First-principles data

At the DFT (PBE) level, Li2ScTaTe4 (P2/m) shows a computed band gap of 0.00 eV. According to DFT (PBEsol), Al2AgCuCl8 (P-4, No. 81) has a computed band gap of 2.42 eV. At the r2SCAN meta-GGA level, AsSb (Cmc2_1, No. 36) shows a computed band gap of 0.00 eV. In the lab, AsSb (R3m) shows a band gap of 0 eV (metallic, no gap). At the DFT (PBEsol) level, cubic CoSe2 (Pa-3) (+1% uniaxial strain along [111]) shows a computed band gap of 0.00 eV. In the lab, unstrained CoSe2 (pyrite, Pa-3) shows a band gap of 0 eV (a metal, no gap). According to DFT (PBEsol), ordered Hf0.5Zr0.25Ti0.25N (R3m, No. 160) (under uniaxial strain of +1.5% in the [11-20] direction, other dimensions fixed) has a computed band gap of 0.00 eV. At the PBE0 level, ordered Ga0.5Al0.5Sb (P3m1, No. 156) ((11-20) plane strained biaxially by -4.5%) shows a computed band gap of 0.90 eV. According to HSE03, Zn2HgSeTe2 (I-4m2, No. 119) has a computed band gap of 0.93 eV. At the PBEsol+D3(BJ) level, In3GaAl2N6 (P3m1, No. 156) (-3% [0001] uniaxial strain) shows a computed band gap of 0.38 eV. At the WC level, CaTiO3 (calcium titanium oxide) (Imma, No. 74) shows a computed band gap of 2.20 eV. Experimentally, CaTiO3 (Pnma) has a band gap of 3.49 eV. At the PBE0@PBE level, LiBiF6 (lithium hexafluorobismuthate) (R-3, No. 148) shows a computed band gap of 5.82 eV. According to GW (G0W0 from PBE), ordered Hf0.5Ti0.5O2 (I-4m2, No. 119) (under 5 GPa) has a computed band gap of 4.08 eV. Experimentally, Hf0.5Ti0.5O2 (orthorhombic, Pbcn) has an optical gap of 3.42 eV (nanostructure, nanocrystalline sputtered film, allowed indirect transition, optical transmission). According to HSEsol, HfGeO4 (hafnium germanate) (P-42_1m, No. 113) has a computed band gap of 4.19 eV. At the HSE06 hybrid DFT level, 15R-silicon carbide (R3m, No. 160) ((0001) plane strained biaxially by +1%, remaining dimensions unchanged) shows a computed band gap of 2.85 eV. In the lab, unstrained SiC (15R, R3m) shows a band gap of 3.0 eV (indirect). According to PBE+D3(BJ), rosiaite-type strontium metaantimonate ((0001) plane strained biaxially by +3%, remaining dimensions unchanged) has a computed band gap of 2.21 eV. When unstrained SrSb2O6 (P-31m) is measured, the band gap is 5.0 eV (powder, optical). According to revPBE+D3(BJ), ordered Cs0.5Na0.5Cl (Cmcm, No. 63) has a computed band gap of 4.90 eV. At the PBE+D3(BJ) level, ordered In0.5Ga0.5S (P-6m2, No. 187) (under uniaxial strain of -2.25% in the [1-100] direction, other dimensions fixed) shows a computed band gap of 1.20 eV.